Calculated properties

As measured, Bi2S3 (Pnma) has a smallest direct gap of 1.7 eV (electrodeposited film).
Q: What does rev-vdW-DF2 give for Bi2S3 (bismuth sulfide) (R-3m, rhombohedral)?
A: The theoretical smallest direct gap is 0.571 eV.

Q: What does PBE give for a sheet of Re3S4Se2?
A: The density of states within about 0.2 eV of the Fermi level is 0.367 states/eV per atom.

Experiment gives SiO2 (P63/mmc) a volume of 15.23 Å³/atom (diffraction).
Task: estimate the PBEsol result for high tridymite (silica).
Answer: volume 17.4 Å³/atom

Task: estimate the SevenNet-l3i5 (machine-learned potential) result for TaNbCN (Pm) (+1% biaxial strain in the (001) plane).
Answer: energy relative to the unstrained cell 4.219 meV/atom and mean in-plane stress, positive in tension 5.878 GPa

Task: estimate the PBE result for Mn3Fe3GaSi (R3m) (remark: doubtful).
Answer: density of states within about 0.2 eV of the Fermi level 0.586 states/eV per atom, spin polarisation near the Fermi level 69.00 % and largest spin moment on one atom 2.473 μB

Q: What does SevenNet-0 (machine-learned potential) give for CaCu5 (P6/mmm, hexagonal)?
A: The formation energy is -0.13 eV/atom.

Task: estimate the LDA result for In2PSb (R-3m, rhombohedral).
Answer: lowest optical phonon at the zone centre (negative if imaginary) 81.53 cm⁻¹

Q: What does HSE06@PBE give for KSbO3 (potassium metaantimonate) (Pnma, orthorhombic) (remark: doubtful: a single step from semilocal orbitals may not be sound here)?
A: The theoretical band gap is 0.56 eV.

Q: What does PBE+D3(BJ) give for SrO (strontium oxide) (P4/nmm, tetragonal)?
A: The lowest optical phonon at the zone centre (negative if imaginary) is 132.6 cm⁻¹.

Q: What does PBE give for Li2TaNbO6 (R3, rhombohedral) (shear strain of +3% between the [1-100] and [11-20] directions)?
A: The mean electron effective mass is 0.98 m_e.

Q: What does WC give for CuAu-ordered GaAlN2?
A: The theoretical band gap is 2.86 eV.

Q: What does PBE0 give for PbHf2SiO8 (Pm, monoclinic)?
A: The theoretical band gap is 3.75 eV.

Q: What does r2SCAN give for Na8Ag6Fe2O9 (P-3)?
A: The largest spin moment on one atom is 3.920 μB.

Q: What does HSEsol give for Pt4S2SeTe5 (P3m1)?
A: The theoretical band gap is 0.00 eV.

Q: What does PBEsol give for NaLiFe2F6 (Amm2) (+2% uniaxial strain along [001], other dimensions held)?
A: The largest spin moment on one atom is 3.423 μB, the energy relative to the unstrained cell is 1.408 meV/atom and the uniaxial stress, positive in tension is 2.154 GPa.

Q: What does LDA give for In2Ga2AlN5 (Imm2, orthorhombic) (remark: doubtful: it includes the strain energy of another functional's geometry)?
A: The formation energy is -0.72 eV/atom.

Task: estimate the PET-OMat-S (machine-learned potential) result for CaCdPCl (Pmm2, orthorhombic).
Answer: bulk modulus 39 GPa

Task: estimate the rev-vdW-DF2 result for AlB2N3 (Cm, monoclinic).
Answer: lattice constant a 4.639 Å, lattice constant b 7.941 Å, lattice constant c 3.192 Å, density 2.794 g/cm³, mean distance to the nearest neighbour 1.521 Å and β of the conventional cell 113.7 °

Task: estimate the GFN1-xTB (tight binding) result for alpha-titanium (biaxially strained by +2.4% in the (0001) plane, cell otherwise fixed) (remark: without LO-TO splitting).
Answer: highest zone-center phonon frequency 292 cm-1

Q: What does rev-vdW-DF2 give for PbSnO3 (P4mm) (remark: doubtful)?
A: The lattice constant c is 4.155 Å.

Task: estimate the SCAN result for BaCaTi2O6 (P4mm, tetragonal) (remark: doubtful: it includes the strain energy of another functional's geometry).
Answer: formation energy -3.45 eV/atom

Q: What does LDA give for Sc5Al3N8 (R-3m) (at 4 GPa) (remark: doubtful: the gap is so narrow that the bands may be inverted)?
A: The hole mass (harmonic mean over directions) is 0.440 m_e.

Task: estimate the PBEsol result for BaCdPF (P4/nmm, tetragonal).
Answer: theoretical band gap 1.05 eV

Q: What does LDA give for Cd3Zn3S5Se (P3m1)?
A: The mean electron effective mass is 0.12 m_e.